Computed values

YGaN2 (P-4m2), -0.75% uniaxial deformation along [001]; DFT (PBE); V/N: 14.9 A^3/atom
cubic perovskite BaTiO3, -1% uniaxial deformation along [001]; DFT (LDA); strain energy per atom: 1.193 meV/atom; uniaxial stress (tension positive): -2.966 GPa
YAlO3 (R-3), (0001)-plane biaxial strain: +0.5%; vdW-DF-cx; theoretical energy band gap: 4.78 eV
SnGe3SSe3 (Pm), P = 1 GPa; rev-vdW-DF2; lattice parameter a: 4.348 angstrom; length of lattice vector b: 3.892 angstrom; unit-cell edge length c: 10.94 angstrom; ρ_calc: 5.434 g/cm³; average nearest-neighbour interatomic distance: 2.555 angstrom; shortest Ge–neighbor distance in the first coordination shell: 2.405 angstrom
ScInAlN3 (P3m1), +1.5% axial strain along [11-20] at fixed cross-section; hybrid DFT (HSE06); theoretical energy band gap: 2.45 eV
cubic perovskite PbSnO3 (Pm-3m); hybrid DFT (HSE06); theoretical minimum direct band gap: 4.170 eV [lab value: PbSnO3 (Fd-3m): band gap 2.8 eV (powder, UV-vis diffuse reflectance)]
Pb2HfZrO6 (R3m), (11-20)-plane biaxial strain: -1.2%; DFT (PBE); perpendicular strain ε⊥ along the (11-20) normal: 0.908 %
BiSb (P2/c); DFT (PBEsol); lattice parameter a: 4.550 angstrom; length of lattice vector b: 8.869 angstrom; unit-cell edge length c: 7.675 angstrom; ρ_calc: 8.486 g/cm³; average nearest-neighbour interatomic distance: 2.966 angstrom; conventional unit-cell parameter β: 123.3 ° [lab value: BiSb (R-3m): density 8.392 g/cm³ (284.15 K, specific gravity of Bi-Sb alloy)]